Simulation summary

When CaPbTe2 (P4/mmm) is calculated with PBE (remark: doubtful), the average ε_∞ is 15.47. When MoSnS2Se2 (P-6m2) (pressure: 6 GPa) is calculated with PBE+D3(BJ), the cell volume per atom is 19 A^3/atom. When MgPt4Sn (F-43m) is calculated with PBE, the cell volume per atom is 18 A^3/atom. Measurements on AlNbO4 (C2/m) find a = 12.156, b = 3.735, c = 6.489 Å (X-ray powder diffraction, on the paper's own axes). When monoclinic AlNbO4 (-0.5% strain applied along the [100] axis) is calculated with PBE, the a is 12.18 Å, the b-axis length is 3.795 Å, the c-axis length is 6.541 Å, the D_calc is 4.239 g/cc, the average nearest-neighbor distance is 1.870 Å and the smallest first-neighbour distance of aluminum is 1.870 Å.